Calculated properties

crystal; space group; theory; remark; formation energy per atom [eV/atom]; expt.
w-BN; P63mc; SevenNet-0 (machine-learned potential); -; -1.24; formation enthalpy = -263.2 kJ/mol (powder, 298.15 K, fluorine bomb calorimetry)
Tl4InGa3Se8; No. 111; r²SCAN; -; -0.67; -
Mo4S7Se; Cm; r²SCAN; doubtful: it includes the strain energy of another functional's geometry; -0.95; -
Cd3SSe2; P-3m1; GGA-PBEsol; -; -0.48; -
Ga4AlAsP2Sb2; No. 8; LDA; -; -0.27; -
SrCu2S2; No. 139; PET-OMat-S (machine-learned potential); -; -0.91; -
Hg3S2Te; No. 156; r²SCAN; -; -0.18; -
In5P2As2Sb; I-4m2; PET-MAD-S 1.6 (machine-learned potential); -; -0.33; -
MnCoS2; R-3m; GGA-PBE; -; -0.27; -
V2N; No. 141; GGA-PBEsol; -; -1.02; V2N (P-31m): formation enthalpy = -264.5 kJ/mol (298 K)
GaAl2; No. 15; MACE-MPA-0 (machine-learned potential); -; 0.02; -
Al4BP5; Cm; GGA-PBE; -; -0.47; -
PtPdCo2Si3Ge; No. 6; GGA-PBE; -; -0.52; -
LaB2C2; No. 127; PET-MAD-S 1.6 (machine-learned potential); -; -0.57; -
Ti4Ru2C3N3; Pm; PET-MAD-S 1.6 (machine-learned potential); -; -0.81; -
NbWS4; No. 59; PET-MAD-S 1.6 (machine-learned potential); doubtful: it includes the strain energy of another functional's geometry; -1.08; -
GeSb2S2Te2; R3m; LDA; doubtful: it includes the strain energy of another functional's geometry; -0.20; -
hexagonal ZnTe; No. 186; GGA-PBEsol; -; -0.39; ZnTe (F-43m): formation enthalpy = -0.609 eV/atom (298 K)
HfZrTi2O8; No. 89; GGA-PBEsol; -; -3.30; -
Ti3Ge2Si4; No. 21; GGA-PBE; -; -0.48; -
Ni6Al5In4; R3; GGA-PBE; -; -0.37; -
In3AlGa2Sb6; C2; GGA-PBEsol; -; -0.08; -
Zr3WRu2Si3; No. 38; GGA-PBEsol; -; -0.88; -
CdZnSeTe; No. 160; r²SCAN; -; -0.60; -
WGeSi; No. 63; PET-MAD-S 1.6 (machine-learned potential); -; -0.06; -
PdPt5Ge3; No. 38; MACE-MPA-0 (machine-learned potential); -; -0.40; -
AlGa7As4Sb4; Pm; AM05; -; -0.22; -
natisite-type Li2TiGeO5; -; GGA-PBEsol; -; -2.42; -
LiH2OCl; No. 63; LDA; doubtful: it includes the strain energy of another functional's geometry; -1.58; formation enthalpy = -712.5 kJ/mol (powder, 298.15 K, National Bureau of Standards evaluation of thermochemical measurements)
Bi4Se3S2Te; No. 8; revTPSS; doubtful: it includes the strain energy of another functional's geometry; -0.33; -
TaNbP4; Cm; GGA-PBE; -; -0.73; -
NbV2SnO8; No. 71; r²SCAN; -; -2.52; -